compound & space group & case & experiment & theory & remark & result \\
\hline
hexagonal SiSn & P63mc & - & - & GFN1-xTB (tight binding) & - & shear modulus (Hill average) 22.47 GPa; Young's modulus (Hill average) 60.31 GPa; elastic constant C11 92.54 GPa; elastic constant C12 51.45 GPa; elastic constant C13 40.68 GPa; elastic constant C33 122.4 GPa \\
TaTi2ReS8 & P2/m & - & - & r2SCAN+D3(BJ) & - & density 5.237 g/cm³; mean distance to the nearest neighbour 2.413 Å; lattice constant a 5.762 Å; lattice constant b 3.319 Å; lattice constant c 12.07 Å; β of the conventional cell 98.91 ° \\
monoclinic Ti3GeO8 & Cm & ε_biax = -1.5% in the (100) plane & - & GFN1-xTB (tight binding) & doubtful: it relaxed to a cell whose proportions differ from the given one's by over 8% & volume 10.2 Å³/atom \\
TaW3Se6Te2 & Pm & - & - & DFT (PBE) & doubtful: it includes the strain energy of another functional's geometry & formation energy -0.44 eV/atom \\
4H-ZnS & - & ε_biax = -0.75% in the (0001) plane & unstrained ZnS (4H, P63mc): band gap 3.85 eV & HSE06 hybrid DFT & - & calculated smallest direct gap 3.215 eV \\
HfTa2Nb2N5 & I4mm & -0.75% biaxial strain in the (001) plane & - & DFT (PBEsol) & doubtful & density of states within about 0.2 eV of the Fermi level 0.341 states/eV per atom; energy relative to the unstrained cell 3.251 meV/atom \\
orthorhombic ZrSi2O6 & C222 & ε_biax = -3% in the (100) plane & - & DFT-LDA & - & electron effective mass 0.57 m_e \\
rhombohedral K4ZnP2 & R-3m & ε_biax = +0.5% in the (0001) plane & - & DFT (PBEsol) & - & calculated band gap 0.97 eV \\
2H-SiGe & - & - & - & DFT (PBEsol) & - & lattice constant a 3.913 Å; lattice constant c 6.460 Å; density 3.905 g/cm³; mean distance to the nearest neighbour 2.401 Å \\
WMoSe2Te2 & P-6m2 & +2.25% uniaxial strain along [1-100] & - & PBE+rVV10L & doubtful & hole mass (harmonic mean over directions) 0.794 m_e \\
monoclinic Zn2As2O7 & C2/m & ε_biax = -2% in the (010) plane & - & r2SCAN meta-GGA & - & hole mass (harmonic mean over directions) 1.651 m_e; energy relative to the unstrained cell 5.210 meV/atom; mean in-plane stress, positive in tension -3.305 GPa \\
trigonal In3Ga5Se6S2 & P3m1 & (0001) plane strained biaxially by +2%, remaining dimensions unchanged & - & r2SCAN+D3(BJ) & - & hole mass (harmonic mean over directions) 0.329 m_e; energy relative to the unstrained cell 6.869 meV/atom; mean in-plane stress, positive in tension 2.158 GPa \\
cubic Co3Fe & Pm-3m & - & - & DFT (PBE) & - & elastic constant C12 170.2 GPa; elastic constant C44 129.3 GPa; largest spin moment on one atom 2.635 μB; Poisson's ratio (Hill average) 0.313; longitudinal speed of sound in a polycrystal 6.044 km/s; transverse speed of sound in a polycrystal 3.155 km/s \\
TaRuCoAl & P4mm & +1.5% biaxial strain in the (001) plane & - & DFT (PBEsol) & - & volume 13.9 Å³/atom \\
CoNiGeSi & P21/m & -4.5% biaxial strain in the (001) plane, other dimensions held & - & DFT-LDA & - & calculated band gap 0.00 eV \\
monoclinic MgCd2MnS4 & Pm & +3.6% [100]/[001] shear strain & - & MACE-MPA-0 (machine-learned potential) & - & energy relative to the unstrained cell 1.320 meV/atom; shear stress 0.483 GPa \\
tetragonal InGaAl2P4 & P-42m & [001] axis strained uniaxially by -3.6% & - & PBEsol+SOC & - & calculated smallest direct gap 1.538 eV \\
tetragonal Sr2HfSnO6 & I4/m & - & - & DFT (PBEsol) & - & electron effective mass 0.38 m_e \\
TaSnS4 & - & 2D sheet & - & DFT (PBE) & - & work function 5.55 eV \\
HfTaC2 & P4/mmm & on the lattice of TiTaC2 & - & PET-MAD-S 1.6 (machine-learned potential) & - & lowest optical phonon at the zone centre (negative if imaginary) 145.1 cm⁻¹ \\
trigonal HfSiC2 & P3m1 & - & - & PET-MAD-S 1.6 (machine-learned potential) & - & elastic constant C44 40.67 GPa; Poisson's ratio (Hill average) 0.307; longitudinal speed of sound in a polycrystal 6.059 km/s; transverse speed of sound in a polycrystal 3.196 km/s; elastic Debye temperature 451.3 K \\
MgCuZn & Imma & +3% uniaxial strain along [100] & - & DFT (PBEsol) & - & longest distance from Mg to its first shell of neighbours 3.101 Å; mean transverse strain -0.573 % \\
tetragonal ZnGaAlS4 & I-4 & - & - & DFT-LDA & - & formation energy -0.98 eV/atom \\
cubic Ga4As3P & P-43m & - & - & DFT (PBE) & - & volume 23.0 Å³/atom \\
In3Al4P3As4 & R3m & -1.6% biaxial strain in the (0001) plane & - & DFT (PBEsol) & - & strain normal to the (0001) plane 0.937 % \\
tetragonal SnCuO2 & P4/nmm & - & - & r2SCAN+D3(BJ) & doubtful: it includes the strain energy of another functional's geometry & formation energy -1.00 eV/atom \\
trigonal Cu2GaInO4 & P-3m1 & - & - & DFT (PBEsol) & - & calculated smallest direct gap 0.981 eV \\
rock-salt YN & - & - & - & DFT (PBEsol) & - & shear modulus (Hill average) 128.8 GPa; Young's modulus (Hill average) 308.9 GPa; elastic constant C11 348.4 GPa; elastic constant C12 82.31 GPa; elastic constant C44 126.1 GPa \\
YInF6 & P4/mmm & +0.75% biaxial strain in the (110) plane & - & r2SCAN+SOC & - & electron effective mass 0.59 m_e \\
MoSe2 & - & sheet, on the lattice of NbSe2 & - & DFT (PBEsol) & - & ionization potential 5.42 eV \\
cubic SrTiO3 & - & - & - & revPBE & - & hole mass (harmonic mean over directions) 1.201 m_e \\
hexagonal InTe & P63/mmc & - & InTe (Fm-3m): volume 29.22 Å³/atom (diffraction) & SevenNet-0+D3(BJ) (machine-learned potential) & - & volume 35.6 Å³/atom \\